Simulation summary

At the LDA level, PtPd<sub>2</sub>Al [Fmmm] shows a theoretical VBM–CBM gap of 0.0 eV.
At the r2SCAN level, Mg2Zn3O5 [I-4m2] (at 3 GPa) shows a lattice thermal conductivity (κ<sub>xx</sub> + κ<sub>yy</sub> + κ<sub>zz</sub>)/3 at 300 K of 29.57 W m⁻¹ K⁻¹, a κ<sub>lat</sub> ⊥ c at 300 K of 34.87 W m⁻¹ K⁻¹ and a Tr(κ<sub>L</sub>)/3 at 300 K with zero isotopic mass variance of 31.94 W m⁻¹ K⁻¹.
At the PET-MAD-S 1.6 (machine-learned potential) level, Al<sub>3</sub>B<sub>2</sub>Sb<sub>5</sub> [R3m] shows a lattice thermal conductivity (κ<sub>xx</sub> + κ<sub>yy</sub> + κ<sub>zz</sub>)/3 at 300 K of 27.73 W m⁻¹ K⁻¹, a κ<sub>lat</sub> ⊥ c at 300 K of 31.01 W m⁻¹ K⁻¹ and a Tr(κ<sub>L</sub>)/3 at 300 K with zero isotopic mass variance of 28.91 W m⁻¹ K⁻¹.
According to SevenNet-l3i5 (machine-learned potential), D03 Fe<sub>3</sub>Ga has an atomic volume of 12 Å³ per atom. Experiment gives Fe3Ga (Pm-3m) a volume of 12.67 Å³/atom (diffraction).
At the LDA level, Sr<sub>2</sub>AgAuO<sub>4</sub> [C2/m] (+1% biaxial strain in the (100) plane) shows an atomic volume of 15 Å³ per atom.
According to r²SCAN+rVV10, Fe7Ga [I4/mmm] (-1.5% biaxial strain in the (110) plane) has a magnetic moment per atom of 2.2 Bohr magnetons per atom.
According to HSE06, LaSc<sub>2</sub>NSe<sub>2</sub> [P-3m1] has a heat of formation of -1.8 eV atom⁻¹.
According to vdW-DF2, YTeBr [P4/nmm] has a VRH shear modulus G of 18.51 GPa, a modulus of elasticity (Hill average) of 49.43 GPa, an elastic tensor component C<sub>11</sub> of 67.19 GPa, an elastic tensor component C<sub>12</sub> of 44.56 GPa and an elastic tensor component C<sub>13</sub> of 31.35 GPa.
At the r2SCAN level, Be<sub>3</sub>MgSeTe<sub>3</sub> [R3m] shows a heat of formation of -0.6 eV atom⁻¹.
At the SevenNet-0 (machine-learned potential) level, MnPtCoNi<sub>5</sub> [P4/mmm] (remark: without LO-TO splitting) shows a highest phonon wavenumber at q = 0 (without LO–TO splitting) of 266 cm^-1.
According to HSE06, ReFeB<sub>2</sub> [Amm2] (on the lattice of MnFeB2) (remark: doubtful; without LO-TO splitting) has a highest phonon wavenumber at q = 0 (without LO–TO splitting) of 841 cm^-1.
According to WC, Ba<sub>2</sub>ZnAu [P3m1] has a heat of formation of -0.1 eV atom⁻¹.
According to HSE06, Ru<sub>4</sub>CN<sub>2</sub>O [P2/m] (remark: doubtful: it includes the strain energy of another functional's geometry) has a heat of formation of 0.6 eV atom⁻¹.
At the HSE06+D3(BJ) level, TiNbSe4 [P-3m1] shows a theoretical VBM–CBM gap of 0.0 eV.
According to PBEsol, Mg<sub>5</sub>Ag [R32] has a DOS within ~0.2 eV of E<sub>F</sub> of 0.295 states/eV per atom, a polarization-averaged intraband plasma energy of 6.257 eV, an unscreened plasma energy in the basal plane of 5.931 eV, a c-axis unscreened plasma energy of 6.863 eV, a bulk resistivity × MFP, directional mean of 13.67 10⁻¹⁶ Ω m² and a basal-plane ρλ of 14.99 10⁻¹⁶ Ω m².
According to HSE06, TiCoCu [Cmcm] has a DOS within ~0.2 eV of E<sub>F</sub> of 0.259 states/eV per atom.
At the BEEF-vdW level, Zn<sub>2</sub>Cd<sub>4</sub>SeTe<sub>5</sub> [P3m1] (+3% biaxial strain in the (0001) plane) shows an E<sub>strained</sub> − E<sub>unstrained</sub> of 11.04 meV per atom and an average in-plane stress (tensile positive) of 1.804 GPa.
According to N12, SnAgIn [P4/nmm] has a heat of formation of 0.0 eV atom⁻¹.
At the BEEF-vdW level, Nb<sub>3</sub>Mo<sub>3</sub>IrAl [R3] (remark: doubtful: the average over energy may be far from the value at the Fermi level itself, and can even change the other way) shows a DOS within ~0.2 eV of E<sub>F</sub> of 1.202 states/eV per atom.
According to PBEsol, Mg<sub>3</sub>Cd<sub>2</sub>ZnSe<sub>6</sub> [P-4m2] has an elastic tensor component C<sub>13</sub> of 44.78 GPa, an elastic tensor component C<sub>33</sub> of 64.09 GPa, an elastic tensor component C<sub>44</sub> of 22.85 GPa, an isotropic Poisson ratio (VRH) of 0.355, a polycrystalline longitudinal sound velocity of 4.063 km s⁻¹ and a polycrystalline shear wave velocity of 1.924 km s⁻¹.
At the PBEsol level, CdSe [P3121] shows a DOS within ~0.4 eV of E<sub>F</sub> of 0.044 states/eV per atom.
At the EAM (force field) level, Ta<sub>7</sub>Mo [Cmmm] (-2.4% biaxial strain in the (010) plane) (remark: without LO-TO splitting) shows a highest phonon wavenumber at q = 0 (without LO–TO splitting) of 196 cm^-1.
At the MS-B86bl level, hexagonal Pd<sub>2</sub>Ge (-2% biaxial strain in the (0001) plane) shows an atomic volume of 15 Å³ per atom.
According to PET-OMat-S+D3(BJ) (machine-learned potential), CsSrBiBr6 [P312] (+1.6% biaxial strain in the (11-20) plane) has an atomic volume of 43 Å³ per atom.
At the HSE06 level, PbAgBi [P6<sub>3</sub>mc] shows a DOS within ~0.2 eV of E<sub>F</sub> of 0.213 states/eV per atom, a VRH shear modulus G of 14.92 GPa, a modulus of elasticity (Hill average) of 40.42 GPa, an elastic tensor component C<sub>11</sub> of 71.19 GPa, an elastic tensor component C<sub>12</sub> of 47.79 GPa and an elastic tensor component C<sub>13</sub> of 36.96 GPa.
At the r2SCAN level, TaNbCuAl3 [R3m] shows an atomic volume of 15 Å³ per atom.
According to N12, AgGaSi5 [P4/mmm] has an atomic volume of 16 Å³ per atom.
According to PBEsol, BaScTe<sub>2</sub>F [P4/mmm] has an elastic tensor component C<sub>44</sub> of 26.11 GPa, an isotropic Poisson ratio (VRH) of 0.252, a polycrystalline longitudinal sound velocity of 4.212 km s⁻¹, a polycrystalline shear wave velocity of 2.426 km s⁻¹ and a Debye temperature derived from elastic moduli of 266.2 K.
According to EAM (force field), CoNi<sub>5</sub> [P-6m2] has a wavenumber of the lowest-lying optical phonon at the Brillouin zone centre (negative if imaginary) of 64.75 cm^-1.
According to BLYP, SrCu<sub>2</sub>In<sub>2</sub> [I4/mmm] has an atomic volume of 24 Å³ per atom.
At the MS1 level, rhenium trioxide (ReO<sub>3</sub>) [P6<sub>3</sub>22] shows an atomic volume of 12 Å³ per atom. When ReO3 (Pm-3m) is measured, the volume is 13.02 Å³/atom (diffraction).
At the PET-MAD-S 1.6 (machine-learned potential) level, Zr<sub>3</sub>N<sub>2</sub> [R3m] (remark: without LO-TO splitting) shows a highest phonon wavenumber at q = 0 (without LO–TO splitting) of 566 cm^-1.